CaGa10O16 in R3m
functional: r2SCAN
volume: 10.8 Å³/atom

V3CrC in C2/m
functional: r2SCAN
largest atomic moment: 1.00 μB
magnetisation: 0.00 T
size of the spin polarisation at Fermi level: 0.00 %
lead of parallel spins over the best other order: -11 meV per magnetic atom

N2O in Pnma
functional: r2SCAN
field gradient Vzz at N: -0.60 10²¹ V/m²
asymmetry η of the gradient at N: 0.02
frequency of ¹⁴N's highest NQR line: 0.245 MHz

stannite Cu2ZnSiTe4 in I-42m
functional: HSE06
calculated least direct gap: 1.16 eV
calculated band gap with spin-orbit coupling: 0.81 eV
observed: band gap = 1.47 eV (stannite, 300 K, direct), band gap = 1.47 eV (tetragonal)

Mg3CdS4 in Pmn21
functional: r2SCAN
volume: 23.3 Å³/atom

Lu3Mn3Ga2Si in P-62m
functional: r2SCAN
formation energy: -0.54 eV/atom

Ag₂InGaTe₄ in I4̄
functional: r2SCAN's bands fitted to HSE06's (with spin-orbit coupling)
band gap of the bands used, in HSE06 with spin-orbit coupling: 0.89 eV

CrTiTaO6 in P42nm
functional: r2SCAN+U
formation energy: -3.02 eV/atom

SnTa₂O₆ in C2/c
functional: r2SCAN+rVV10
bulk modulus: 127 GPa

Y₄Co₃Ga₁₆ in P4/mmm
functional: r2SCAN, with faces that a learned potential relaxed and DFT didn't
formation energy of a 5 nm particle, from slabs that a learned potential relaxed and DFT didn't: -0.314 eV per atom

Mn₃GeN in I4/mcm
functional: r2SCAN
volume: 12.5 Å³/atom

Mg₄AuSn in Pnma
functional: r2SCAN
spin polarisation of the current, negative for the minority spin: 0.00 %
lowest plasma frequency of any direction: 3.77 eV
highest plasma frequency of any direction: 5.90 eV
resistivity times mean free path: 17.7 10⁻¹⁶ Ω m²
resistivity times mean free path, along the best axis: 12.6 10⁻¹⁶ Ω m²
resistivity times mean free path, along the worst axis: 23.2 10⁻¹⁶ Ω m²

Zn3WN4 in Pmn21
functional: r2SCAN, without spin-orbit coupling, averaged at 300 K, over all directions
mean hole mass: 1.55 mₑ

Ti3ZnO in P4/mbm, (201) surface
functional: PBEsol
surface energy: 2.07 J/m2

Zr₃GeO₈ in I4̄2m
functional: PBE0
calculated band gap: 6.53 eV

Zr₂ZnAl₃ in P6₃/mmc
functional: r2SCAN+rVV10, from the optical spectrum
plasma energy of the free electrons: 2.87 eV

TiNb₂C₂ in R3̄m, (011̄5) slab
functional: r2SCAN
surface energy: 2.25 J/m2

Pr₂MgGe₃ in Pnma
functional: Meep, on r2SCAN
wire-grid extinction ratio at 193 nm: 15.0 dB
wire-grid transmittance at 193 nm: 30 %

KZnScTe₃ in Cmcm, (010) slab
functional: r2SCAN
ionization potential: 3.17 eV

Rh2InTe in P21/c
functional: r2SCAN
magnetic moment: 0.00 μB/atom

ScNiSn in Pnma
functional: r2SCAN
phonon-limited resistivity at 300 K along the best direction in r2SCAN: 23.08 μΩ cm
product of density and phonon-limited resistivity at 300 K: 218.6 μΩ cm g/cm³

La₂Sb in I4/mmm, wavelength: 520, thickness: 10
functional: r2SCAN+rVV10
yellowness b*: 4
chroma C*: 4
share of sunlight that a flat surface absorbs: 51 %
transmittance of daylight through a film 10 nm thick: 36 %
width of the hyperbolic range of photon energy: 0.00 eV
contrast of the reflectance between polarisations at 520 nm: 8 points

Ta₂Te in P4/nmm
functional: isotropic Eliashberg theory in r2SCAN
superconducting temperature by isotropic Eliashberg theory: 11.1 K

BiScS₃ in Pnma
functional: r2SCAN
density: 4.90 g/cm³
energy above competing phases: 8 meV/atom
cohesive energy: 4.32 eV/atom

ZnSe in P6₂22
functional: HSE06+D3
volume: 19.9 Å³/atom
observed: ZnSe (F-43m): volume = 22.55 Å³/atom (diffraction)

La₂SiP in Cmcm
functional: HSE06
remark: the crystal is unstable
energy given off in reacting with ice: 3.57 eV per molecule

Fe₅SiO₈ in P2₁/c
functional: r2SCAN+U
formation energy: -1.91 eV/atom

WAl5 in P6322
functional: r2SCAN, from the optical spectrum
plasma energy of the free electrons: 4.04 eV

Ca₂SnO₄ in Pbam
functional: HSE06
lattice thermal conductivity along a at 300 K by the Boltzmann equation in HSE06: 8.00 W/(m K)
lattice thermal conductivity along b at 300 K by the Boltzmann equation in HSE06: 8.22 W/(m K)
lattice thermal conductivity along c at 300 K by the Boltzmann equation in HSE06: 15.93 W/(m K)
free path beyond which half of the heat is carried at 300 K by the Boltzmann equation in HSE06: 31.5 nm
mean lattice thermal conductivity with one isotope of each element at 300 K by the Boltzmann equation in HSE06: 10.87 W/(m K)
share of the heat-carrying phonons' scattering that is by four-phonon collisions at 300 K by the Boltzmann equation in HSE06: 5.8 %

β-GaS in P63/mmc
functional: derived from AMSET without the carriers' screening of phonons (r2SCAN's bands fitted to HSE06's, with spin-orbit coupling), and from the phonons' Boltzmann equation (r2SCAN+rVV10)
peak figure of merit with holes at 300 K for the calculated lattice: 0.0051

Ba3Zr2O7 in I4/mmm
functional: r2SCAN
lattice thermal conductivity in its best direction at 300 K by the Boltzmann equation in r2SCAN: 3.71 W/(m K)

Ba₄In₂O₇ in P2₁/c
functional: r2SCAN with the gap of HSE06, with independent particles
highest principal long-wave refractive index: 1.97
energy of the single oscillator that stands for its dispersion: 8.4 eV